DFT results

intermetallic AuPbBi (No. 156) (+2% isotropic strain within the (0001) plane) was studied in HSE06, where its calculated bandgap equals 0.00 eV.
Hg2SiGe2 (Cm) was studied in PET-OMAD-S (machine-learned potential) (remark: without LO-TO splitting), where its maximum zone-center phonon frequency (no LO-TO splitting) equals 374 cm^-1.
C10H10Cl2N2Pd (C2/m) was studied in revM06, where its calculated bandgap equals 5.88 eV.
Within TASK, intermetallic KSrBi (No. 129) is found to have an absorption edge at α = 10 μm⁻¹ of 3.137 eV, a reflectivity R(λ = 589 nm) of 16.21 %, an index of refraction at 589 nm of 2.348, an Im(ñ) at 589 nm of 0.000, an index of refraction at 193 nm of 1.163 and an Im(ñ) at 193 nm of 1.401.
Within rev-vdW-DF2, 1T-zirconium(IV) telluride (No. 164) (+1% [11-20] uniaxial strain) is found to have a DOS near E_F (about ±0.2 eV) of 0.327 states/eV per atom, an average Fermi velocity of 4.634 10⁵ m/s, a ΔE vs. the undeformed cell of 0.529 meV per atom and a σ_uniaxial (tensile > 0) of 0.645 GPa.
KGaOSe (Pmm2) was studied in PBEsol, where its ΔE_f equals -1.16 eV per atom.
the lead zinc selenide PbZn4Se5 (No. 119) was studied in PBEsol, where its ΔE_f equals -0.55 eV per atom.
Ba2CoPO6 (No. 225) was studied in PBEsol+SOC, where its DOS near E_F (about ±0.2 eV) equals 0.427 states/eV per atom, its largest on-site spin moment equals 2.749 μ_B and its maximum absolute site-resolved orbital moment m_orb equals 0.149 μ_B.
K2Sb2SSe3 (P1) was studied in HSE06, where its lattice parameter a equals 6.559 Å, its cell length b equals 6.696 Å, its lattice constant c equals 7.138 Å, its ρ equals 3.670 g/cm³, its mean NN distance equals 2.714 Å and its shortest Sb–neighbor distance in the first coordination shell equals 2.416 Å.
intermetallic Sr2RuAuZn6 (No. 12) was studied in PBEsol, where its lowest ω_opt(Γ) (< 0 if imaginary) equals 29.65 cm^-1.
Within HSE06, Sn2C13Si (No. 156) is found to have a DOS near E_F (about ±0.4 eV) of 0.100 states/eV per atom.
the calcium aluminum fluoride CaAlF6 (No. 225) was studied in r2SCAN, where its lattice parameter a equals 8.079 Å, its ρ equals 2.281 g/cm³ and its mean NN distance equals 1.848 Å.
ordered Hf0.2Ti0.8C (No. 166) (+1.5% [11-20] uniaxial strain) was studied in PBEsol, where its cell volume per atom equals 10.5 Å³/atom.
the iron germanide Fe3Ge (No. 221) (+3% isotropic strain within the (001) plane) was studied in TM, where its cell volume per atom equals 11.8 Å³/atom. In experiments on unstrained Fe3Ge (P63/mmc), the volume is 12.21 Å³/atom (diffraction).
Within rSCAN, Mg2YSbO6 (No. 146) (lattice parameters set to Mg2YBiO6 values) (remark: doubtful) is found to have a directional harmonic mean hole mass ⟨1/m_h*⟩⁻¹ of 3.590 m₀.
the scandium gallium aluminum phosphide Sc3Ga2Al3P8 (No. 35) was studied in LDA, where its calculated bandgap equals 0.73 eV.
Within rev-vdW-DF2, the hafnium zirconium platinum sulfide HfZrPtS6 (No. 156) is found to have a cell volume per atom of 21.0 Å³/atom.
Within GFN1-xTB (tight binding), h-boron nitride (No. 194) (-1.5% isotropic strain within the (0001) plane) is found to have an electron effective mass of 0.71 m₀.
NbW2S3Te3 (No. 8) (under biaxial strain of +2.4% in the (100) plane, other dimensions fixed) was studied in rVV10, where its DOS near E_F (about ±0.2 eV) equals 0.391 states/eV per atom, its ΔE vs. the undeformed cell equals 10.41 meV per atom and its direction-averaged in-plane stress σ_ip (positive for tension) equals 2.851 GPa.
Within HISS, intermetallic Ta3VNi2 (No. 42) is found to have a calculated bandgap of 0.00 eV.
Within M06-SX, intermetallic MgZrPdZn (No. 216) is found to have a cell volume per atom of 17.4 Å³/atom.
Within PBEsol, intermetallic Ca3Mg (No. 63) (+1.5% [001] uniaxial strain) is found to have a DOS near E_F (about ±0.2 eV) of 1.291 states/eV per atom.
Within PBEsol, Sc4CuSeS2 (No. 10) is found to have a cell volume per atom of 18.0 Å³/atom.
Na2Ba2UO2S4 (No. 2) was studied in EV93, where its mean clamped-ion dielectric constant equals 4.723 and its n_∞ (orientational average) equals 2.173.
the barium copper selenide BaCu2Se4 (No. 88) was studied in MACE-MPA-0 (machine-learned potential), where its lowest ω_opt(Γ) (< 0 if imaginary) equals 38.64 cm^-1.
the lutetium tantalum oxide Lu6TaO12 (No. 148) was studied in PBEsol, where its ΔE_f equals -3.44 eV per atom.
KNaCdSnS4 (I-4) (I-4 order with 33% unlike pairs) was studied in PET-OMat-S (machine-learned potential), where its total energy minus that of the I-4 configuration in which 100% of pairs are unlike equals 111.2 meV per atom.
3R-silver indium oxide (-1% isotropic strain within the (11-20) plane) was studied in HSE06 (remark: doubtful), where its directional harmonic mean hole mass ⟨1/m_h*⟩⁻¹ equals 1.110 m₀.
Within HSE06, the potassium cadmium indium sulfide KCd2InS4 (No. 121) is found to have a ΔE_f of -0.83 eV per atom.
WSnPtS6 (P3m1) was studied in revTPSS (remark: doubtful: it includes the strain energy of another functional's geometry), where its ΔE_f equals -0.35 eV per atom.
Within WC, L21 TiCo2Al (+2% [001] uniaxial strain) is found to have a calculated bandgap of 0.00 eV.
the manganese silicide MnSi6 (No. 63) was studied in TM, where its DOS near E_F (about ±0.4 eV) equals 0.384 states/eV per atom.